tetragonal LaTaO4 (lanthanum orthotantalate) (space group #115)
functional: GGA-PBEsol
E_f: -3.00 eV/atom

monoclinic AlSc2YN4 (space group #8)
functional: GGA-PBE
remark: doubtful: it includes the strain energy of another functional's geometry
E_f: -1.62 eV/atom

M'-yttrium orthotantalate (space group #13)
functional: GGA-PBE
E_f: -3.32 eV/atom
measured: formation enthalpy = -2067 kJ/mol (M' monoclinic, powder, 298 K, oxide melt solution calorimetry with literature oxide enthalpies)

orthorhombic CdBaOSe (space group #63)
functional: LDA
remark: doubtful: it includes the strain energy of another functional's geometry
E_f: -1.66 eV/atom

InNbO4 (space group Imm2)
functional: GGA-PBE
E_f: -2.20 eV/atom

rhombohedral Rh3CaSrO8 (space group #160)
functional: GGA-PBEsol
E_f: -1.54 eV/atom

trigonal Ge2Y2Te5 (space group #164)
functional: PET-OMat-S (machine-learned potential)
remark: doubtful: it includes the strain energy of another functional's geometry
E_f: -0.76 eV/atom

trigonal Ga3AlCu4O8 (space group #164)
functional: MACE-MPA-0 (machine-learned potential)
E_f: -1.64 eV/atom

tetragonal ordered NiSe0.25Te0.75 (space group #99)
functional: rev-vdW-DF2
E_f: -0.18 eV/atom

orthorhombic WTiSi2 (space group #25)
functional: GGA-PBE
remark: doubtful: it includes the strain energy of another functional's geometry
E_f: -0.28 eV/atom

tetragonal InCuAg (space group #107)
functional: GGA-PBE
E_f: 0.05 eV/atom

orthorhombic InNi2Sb (space group #71)
functional: PET-OMat-S (machine-learned potential)
E_f: 0.05 eV/atom

B2 MgLa
functional: MS2
remark: doubtful: it includes the strain energy of another functional's geometry
E_f: -0.13 eV/atom
measured: formation enthalpy = -24.3 kJ/mol (298 K)

C14 Zn2Ti (space group #194)
functional: LDA
remark: doubtful: it includes the strain energy of another functional's geometry
E_f: -0.21 eV/atom

orthorhombic Ga6Cr2Zr3 (space group #59)
functional: GGA-PBE
E_f: -0.41 eV/atom

monoclinic ordered MoSe1.25Te0.75 (space group #6)
functional: PET-OMat-S+D3(BJ) (machine-learned potential)
E_f: -0.52 eV/atom

trigonal CoIrNi (space group #156)
functional: GGA-PBEsol
remark: doubtful
E_f: 0.08 eV/atom

orthorhombic Ru6MgAs2P2 (space group #38)
functional: PET-MAD-S 1.6 (machine-learned potential)
E_f: -0.43 eV/atom

LaMoN3 (space group P4mm)
functional: GGA-PBE
E_f: -0.90 eV/atom

rhombohedral SnZn4Se4Te (space group #160)
functional: MACE-MPA-0 (machine-learned potential)
remark: doubtful: it includes the strain energy of another functional's geometry
E_f: -0.42 eV/atom

orthorhombic In4PAs2Sb (space group #25)
functional: PBE+D3
remark: doubtful: it includes the strain energy of another functional's geometry
E_f: -0.17 eV/atom

trigonal PbGeSi2O8 (space group #143)
functional: WC
remark: doubtful: it includes the strain energy of another functional's geometry
E_f: -1.86 eV/atom

WHf2SnS8 (space group C2/m)
functional: GGA-PBE
E_f: -0.95 eV/atom

monoclinic ordered SnS0.5Se0.5 (space group #14)
functional: r²SCAN
remark: doubtful: it includes the strain energy of another functional's geometry
E_f: -0.46 eV/atom

orthorhombic CdPb3S4 (space group #47)
functional: GGA-PBE
E_f: -0.52 eV/atom

cubic Mo3TaC4 (space group #221)
functional: SevenNet-0 (machine-learned potential)
E_f: -0.10 eV/atom

tetragonal GeInSbS4 (space group #119)
functional: PET-OMAD-S (machine-learned potential)
E_f: -0.30 eV/atom

tetragonal Fe2KRb2F7 (space group #139)
functional: PBE+U
E_f: -2.83 eV/atom

tetragonal LiScO2 (lithium scandium oxide) (space group #92)
functional: LDA
E_f: -3.13 eV/atom

CuBr (copper monobromide), sheet
functional: GGA-PBE
E_f: -0.33 eV/atom

trigonal ordered In0.5Al0.5Sb (space group #156)
functional: PET-OMAD-S (machine-learned potential)
E_f: -0.08 eV/atom

trigonal Ga2InAs2P (space group #156)
functional: PET-OMat-S (machine-learned potential)
E_f: -0.27 eV/atom